Calculated properties

When orthorhombic Sr2Ca2SiGe in Imma (-1.5% isotropic strain within the (001) plane) is calculated with WC (remark: doubtful: the gap is so narrow that the bands may be inverted), the mh* (harmonic average over directions) is 0.278 m_e. When trigonal LaAlWO6 (lanthanum aluminum tungsten oxide) in P312 is calculated with r2SCAN, the cell volume per atom is 12.8 Å^3/atom. We ran r2SCAN on NiGaF5 in Immm (on the lattice of ZnGaF5) and found that its maximum local spin moment is 1.803 Bohr magnetons. We ran PET-OMat-S+D3(BJ) (machine-learned potential) on Bi3SbSeTe5 in R3m and found that its cell volume per atom is 32.5 Å^3/atom. We ran HSE06+D3(BJ) on monoclinic Bi7SbSe12 in Pm (using the Bi7SbS12 cell parameters) and found that its computed band-gap energy is 1.22 eV. When C10H8 in P21/c (at 1.5 GPa) is calculated with r2SCAN+D3(BJ), the mh* (harmonic average over directions) is 1.877 m_e. We ran mBEEF on monoclinic In3Ga5P7Sb in Pm and found that its reflectance at 589 nm is 33.01 %, its real refractive index (589 nm) is 3.678, its 589 nm extinction coefficient is 0.281, its real refractive index (193 nm) is 1.394 and its 193 nm extinction coefficient is 2.550. We ran MS2 on Rb2ZrBr5Cl in I4mm and found that its computed min. direct gap is 3.151 eV. When rhombohedral calcium tin oxide (CaSnO3) in R-3 (-1.5% isotropic strain within the (0001) plane) is calculated with HSE06+BSE, the index of refraction n at a wavelength of 589 nm accounting for electron-hole attraction is 1.996. When tetragonal intermetallic ScTi4Tl5 in P4/mmm is calculated with PET-OMat-S (machine-learned potential), the ΔEf is 0.05 eV/atom. Measurements on unstrained As2Se3 (phase not stated) find a smallest direct gap of 2.0 eV (single crystal, 300 K, optical absorption). When monoclinic arsenic selenide (As2Se3) in C2/m (+2% strain applied along the [010] axis) is calculated with r2SCAN+D3(BJ), the computed min. direct gap is 0.731 eV. We ran r2SCAN+D3(BJ) on Fr2AsOF5 in I4mm (at 6 GPa) and found that its average electron effective mass is 0.69 m_e. We ran PBEsol on a freestanding sheet of ordered HfSe0.75Te1.25 (+1.5% in-plane biaxial strain) and found that its conduction band minimum below the vacuum level is 4.80 eV. We ran HSE06 on KFeO6I in P312 (at 5 GPa) and found that its computed band-gap energy is 3.11 eV. Experimentally, BaSe (NaCl type, Fm-3m) has a band gap of 3.42 eV (single crystal, 2 K, indirect, X conduction band to Gamma valence band). When BaSe in Pm-3m is calculated with DD-RSH-CAM, the computed band-gap energy is 2.30 eV. Measurements on unstrained YVO4 (I41/amd) find a volume of 13.28 Å³/atom (diffraction). We ran HSE06 on zircon-type yttrium orthovanadate (+2% isotropic strain within the (100) plane) and found that its cell volume per atom is 13.6 Å^3/atom. When 3C-aluminum nitride ([110]–[001] shear strain: +1.5%) is calculated with PET-MAD-S 1.6 (machine-learned potential), the strain energy Es is 1.470 meV atom⁻¹ and the tangential stress is 2.948 GPa. When Cr2Ni3Ir3 in Fmmm is calculated with PBEsol, the polycrystalline P-wave velocity is 5.819 km s⁻¹, the shear sound speed (polycrystalline) is 3.290 km s⁻¹ and the Debye temperature derived from elastic moduli is 473.6 K. We ran PET-OMAD-S (machine-learned potential) on trigonal Pb2Sn4Se5Te in P3m1 and found that its elastic constant C44 is 42.65 GPa, its isotropic Poisson ratio (VRH) is 0.286, its polycrystalline P-wave velocity is 3.298 km s⁻¹, its shear sound speed (polycrystalline) is 1.806 km s⁻¹ and its Debye temperature derived from elastic moduli is 198.0 K. When Ag2CdSiS3Te in Cm (+1.6% biaxial strain in the (001) plane) is calculated with r2SCAN, the cell volume per atom is 24.4 Å^3/atom. We ran MACE-MPA-0+D3(BJ) (machine-learned potential) on perovskite YGaO3 in Pnma and found that its GH is 86.34 GPa, its aggregate Young's modulus Y (VRH) is 224.7 GPa, its isotropic Poisson ratio (VRH) is 0.301, its polycrystalline P-wave velocity is 7.028 km s⁻¹, its shear sound speed (polycrystalline) is 3.749 km s⁻¹ and its Debye temperature derived from elastic moduli is 557.8 K. We ran MACE-MPA-0 (machine-learned potential) on tetragonal UPSe in P4/nmm (+2.4% [001] uniaxial strain, lateral dimensions fixed) and found that its strain energy Es is 4.204 meV atom⁻¹ and its longitudinal stress in uniaxial tension (+) or compression (−) is 2.683 GPa. When Sn2Ge7Si in Cm is calculated with PET-OMAD-S (machine-learned potential), the cell volume per atom is 24.6 Å^3/atom. We ran optB86b-vdW on tetragonal Mg2CoPN4 in I-42m and found that its maximum local spin moment is 2.308 Bohr magnetons. We ran PBEsol on orthorhombic BaSrPb2Zn2N4 in Amm2 and found that its lowest zone-center optical phonon frequency (negative if imaginary) is -177.3 cm-1. When tetragonal Bi3O4At in P4/mmm is calculated with HSE06, the computed min. direct gap is 1.871 eV and the median photon energy hν for optical transitions is 6.157 eV. When trigonal intermetallic Mg6Rh2Pt in P-3m1 ((0001)-plane biaxial strain: +2%, cell clamped out of plane) is calculated with PBEsol, the reflectance at 589 nm is 54.44 %, the real refractive index (589 nm) is 2.489, the 589 nm extinction coefficient is 3.111, the real refractive index (193 nm) is 0.971 and the 193 nm extinction coefficient is 1.493. When PbZrO3 in P21/m (+1.2% uniaxial strain along [010]) is calculated with r2SCAN (remark: doubtful), the mh* (harmonic average over directions) is 1.062 m_e. When HfCuF6 in R-3 is calculated with r2SCAN, the DOS within ~0.2 eV of EF is 0.595 states/eV per atom, the spin polarization near EF is -100 % and the maximum local spin moment is 0.812 Bohr magnetons. We ran r2SCAN+D3(BJ) on rhombohedral GaSb2Se in R3m and found that its cell length a is 3.944 Å, its c is 23.61 Å, its mass density is 6.142 g/cm³, its average nearest-neighbor distance is 2.704 Å, its min. Ga–1NN distance is 2.559 Å and its distance from gallium to the furthest atom in its first coordination sphere is 2.559 Å. When Al5P2AsSb2 in Cm is calculated with r2SCAN, the ΔEf is -0.49 eV/atom. We ran r2SCAN on tetragonal Ni5AlAs (nickel aluminum arsenide) in P4/mmm and found that its reflectance at 589 nm is 65.42 %, its real refractive index (589 nm) is 2.383, its 589 nm extinction coefficient is 4.015, its real refractive index (193 nm) is 1.726 and its 193 nm extinction coefficient is 2.005.